Calculated properties

1. trigonal Mo1 Nb1 Se6 W1 (P3m1, #156): rev-vdW-DF2 atomic volume 21.4 Å3/atom
2. orthorhombic Al2 As3 B4 N3 (Amm2, #38): rVV10 atomic volume 15.2 Å3/atom
3. orthorhombic Mo1 S4 W1 (Pmma, #51): r2SCAN+D3(BJ) atomic volume 17.9 Å3/atom
4. triclinic Au2 F8 Sn1 (P-1, #2): rev-vdW-DF2 atomic volume 14.9 Å3/atom
5. monoclinic C1 Si7 Sn4 (Pm, #6): DFT-r2SCAN atomic volume 22.4 Å3/atom
6. orthorhombic Hf2 N1 Zr1 (Cmmm, #65): DFT-HSE06 atomic volume 17.7 Å3/atom
7. rhombohedral C1 Ge1 Sn6 (R3m, #160): GFN1-xTB (tight binding) atomic volume 28.1 Å3/atom
8. triclinic C52H46O4 (P-1, #2): r2SCAN+D3(BJ) (remark: doubtful: the cell isn't fully relaxed) atomic volume 9.0 Å3/atom [measured: volume 9.51 Å³/atom (100 K, diffraction)]
9. trigonal Mo3 Re1 S7 Se1 (P3m1, #156): r2SCAN+D3(BJ) atomic volume 18.2 Å3/atom
10. monoclinic Ag1 Hg1 O2 P1 S2 (C2, #5): DFT-HSE06 atomic volume 20.6 Å3/atom
11. triclinic C6H23N3NiO7Te (P-1, #2): r2SCAN+rVV10 atomic volume 8.4 Å3/atom
12. α-magnesium sesquicarbide, (001) in-plane biaxial strain of +2%: rSCAN atomic volume 12.7 Å3/atom